PBEsol run on cubic RuY [Pm-3m], uniaxially strained by -2.25% along [111] finished: atomic volume = 18.8 Å^3/atom
PBEsol run on tetragonal Al9NiRu2Ta4 [P4mm], under biaxial strain of -3% in the (001) plane finished: atomic volume = 14.7 Å^3/atom
HSE06 run on orthorhombic iron disilicide finished: atomic volume = 12.0 Å^3/atom; vs measured: volume = 12.54 Å³/atom (diffraction)
PBEsol run on monoclinic Pb7Si2C3 [Cm] finished: atomic volume = 25.2 Å^3/atom
PET-OMAD-S (machine-learned potential) run on 2H-LiTaS2 [P63/mmc], -1.5% uniaxial strain along [1-100] finished: atomic volume = 15.2 Å^3/atom
GFN1-xTB (tight binding) run on orthorhombic In4NP2As [Pmm2], Pmm2 configuration, 29% heteroatomic pairs finished: atomic volume = 24.1 Å^3/atom
PBEsol run on tetragonal Co3CrV4 [P4/mmm], under biaxial strain of -1% in the (001) plane finished: atomic volume = 11.6 Å^3/atom
CHGNet 0.3.0 (machine-learned potential) run on AlTa2C MAX phase [P63/mmc], at p = 15 GPa finished: atomic volume = 13.5 Å^3/atom
r²SCAN+D3(BJ) run on trigonal V2Ti2SSe7 [P3m1] finished: atomic volume = 20.9 Å^3/atom
r2SCAN run on cubic Zn3MgPo4 [P-43m] finished: atomic volume = 33.0 Å^3/atom
PBEsol run on orthorhombic NiPt6Co2Fe3 [Amm2] finished: atomic volume = 13.2 Å^3/atom
PBEsol run on monoclinic Ca2N2Br [C2/c] finished: atomic volume = 17.5 Å^3/atom